Calculated properties

Calculations on a sheet of MoTe2 (-1% biaxial strain in its plane) with HSE06 yield a calculated bandgap of 1.65 eV. Calculations on h-WO₃ (space group #191) (under uniaxial strain of +3% in the [11̄00] direction, other dimensions fixed) with PBEsol yield a calculated bandgap of 0.54 eV. As measured, WO3 (hexagonal, P6/mmm) has a band gap of 2.74 eV (nanostructure, UV-vis diffuse reflectance). With rev-vdW-DF2, we obtain for the hafnium zirconium oxide HfZrO₄ (space group #7) a calculated bandgap of 3.93 eV. With rSCAN, we obtain for TaNbCo₄ intermetallic (space group #216) (spin-polarized, FM) a calculated bandgap of 0.00 eV. Calculations on the lanthanum yttrium aluminum oxide LaYAl₂O₆ (space group #155) (under uniaxial strain of +2.4% in the [0001] direction, other dimensions fixed) with revPBE yield a calculated bandgap of 4.60 eV. Calculations on the gallium aluminum phosphide GaAl₂P₃ (space group #164) with RPBE+D3+SOC yield a calculated bandgap of 0.00 eV. Calculations on Sc3HfIr8 (space group R3m) with r2SCAN+SOC yield a calculated bandgap of 0.00 eV. With r²SCAN, we obtain for Pd₄Al₃Pb intermetallic (space group #146) a calculated bandgap of 0.00 eV.